Calculated properties

Crystal, Space group, Case, Theory, Result, measured
monoclinic As4 B1 In3, "Pm, monoclinic", uniaxially strained by +1.5% along [010], PBE, unit-cell edge length a 6.788 Å; cell length b 4.160 Å; cell length c 7.171 Å; calculated density 5.370 g/cm³; mean nearest-neighbour (NN) spacing 2.394 Å; minimum first-shell distance around B 2.098 Å, -
stannite Cu2CoSnSe4, -, (110) plane strained biaxially by -1.2%, PBEsol, unit-cell edge length a 5.634 Å; cell length c 10.90 Å; calculated density 5.958 g/cm³; mean nearest-neighbour (NN) spacing 2.364 Å; minimum first-shell distance around Sn 2.617 Å; longest Sn–neighbour distance in the first coordination sphere 2.630 Å, "unstrained Cu2CoSnSe4 (I-42m): a = 5.671, c = 11.33 Å (295 K, powder XRD); unstrained Cu2CoSnSe4 (tetragonal, I-42m): density 5.66 g/cm³ (calculated from X-ray cell)"
trigonal Al4 In2 N1 Sb5, "P3m1, trigonal", at 4.5 GPa, PBEsol, unit-cell edge length a 4.133 Å; cell length c 20.76 Å; calculated density 5.193 g/cm³; mean nearest-neighbour (NN) spacing 2.463 Å; minimum first-shell distance around Al 1.839 Å; longest Al–neighbour distance in the first coordination sphere 2.620 Å, -
WMoN2Br2, P-6m2, at 5 GPa, PBE+D3(BJ), unit-cell edge length a 3.001 Å; cell length c 10.68 Å; calculated density 9.326 g/cm³; mean nearest-neighbour (NN) spacing 2.341 Å, -
m-Li2ZrO3, -, -, PBE, unit-cell edge length a 5.446 Å; cell length b 9.077 Å; cell length c 5.451 Å; calculated density 4.089 g/cm³; mean nearest-neighbour (NN) spacing 2.083 Å; conventional unit-cell parameter β 112.6 deg, "a = 5.427, b = 9.031, c = 5.423 Å (powder X-ray diffraction, on the paper's own axes), density 4150 kg/m³, or 4.15 g/cm³ (298 K, theoretical density)"
rhombohedral Bi1 Br4 Li1, "R-3m, rhombohedral", -, PBE+D3(BJ), unit-cell edge length a 4.199 Å; cell length c 32.32 Å; calculated density 5.404 g/cm³; mean nearest-neighbour (NN) spacing 2.877 Å, -
anti-CdI2-type Ti2O, -, -, PBEsol, unit-cell edge length a 2.954 Å; cell length c 4.728 Å; calculated density 5.193 g/cm³; mean nearest-neighbour (NN) spacing 2.111 Å, "a = 2.959, c = 4.845 Å (hexagonal), density 5 g/cm³ (hexagonal, X-ray density)"
monoclinic Mo3 S5 Se3 W1, "Pm, monoclinic", -, PBE+D3(BJ), unit-cell edge length a 5.530 Å; cell length b 3.198 Å; cell length c 12.39 Å; calculated density 6.582 g/cm³; mean nearest-neighbour (NN) spacing 2.431 Å; conventional unit-cell parameter β 90.51 deg, -
Mn2Fe2Pt11Ge5, R-3m, -, PBE, unit-cell edge length a 4.388 Å; cell length c 55.28 Å, -
monoclinic Mo1 Pt1 Se4, "P2/m, monoclinic", -, rev-vdW-DF2, unit-cell edge length a 5.468 Å; cell length b 3.541 Å; cell length c 6.569 Å; calculated density 7.927 g/cm³; mean nearest-neighbour (NN) spacing 2.543 Å; conventional unit-cell parameter β 91.28 deg, -
tetragonal Ca3 Mn1 Re1 Se7, "I4mm, tetragonal", -, PBEsol, unit-cell edge length a 4.306 Å; cell length c 31.23 Å; calculated density 5.244 g/cm³; mean nearest-neighbour (NN) spacing 2.582 Å, -
monoclinic C1 Na2 O3, "C2/m, monoclinic", (100) plane strained biaxially by +3.6%, PBE, unit-cell edge length a 8.773 Å; cell length b 5.532 Å; cell length c 6.365 Å; calculated density 2.331 g/cm³; mean nearest-neighbour (NN) spacing 1.691 Å; minimum first-shell distance around Na 2.344 Å, "C1 Na2 O3 (C2/m): a = 8.905, b = 5.237, c = 6.045 Å (on the paper's own axes); unstrained C1 Na2 O3 (C2/m): density 2.54 g/cm³ (298 K)"
tetragonal Se4 Sn1 Zr1, "P-4m2, tetragonal", at 1 GPa, PBE, unit-cell edge length a 4.620 Å; cell length c 7.133 Å; calculated density 5.735 g/cm³; mean nearest-neighbour (NN) spacing 2.678 Å; minimum first-shell distance around Sn 2.726 Å; longest Sn–neighbour distance in the first coordination sphere 2.726 Å, -
orthorhombic Ga1 Hg1 In1 Se4, "Aem2, orthorhombic", -, PBEsol, unit-cell edge length a 8.071 Å; cell length b 7.989 Å; cell length c 11.51 Å; calculated density 6.273 g/cm³; mean nearest-neighbour (NN) spacing 2.494 Å; minimum first-shell distance around Se 2.403 Å, -
W4Mo3N7, P-6m2, +2.4% biaxial strain in the (11-20) plane, r2SCAN, unit-cell edge length a 2.903 Å; cell length c 20.66 Å; calculated density 12.59 g/cm³; mean nearest-neighbour (NN) spacing 2.182 Å; minimum first-shell distance around Mo 2.251 Å; strain along the (11-20) plane normal -1.470 %, -
monoclinic Ge3 Sn1 Te4, "Pm, monoclinic", (001) plane strained biaxially by +3%, rev-vdW-DF2, unit-cell edge length a 4.714 Å; cell length b 4.394 Å; cell length c 11.77 Å; calculated density 5.770 g/cm³; mean nearest-neighbour (NN) spacing 2.813 Å; minimum first-shell distance around Te 2.761 Å, -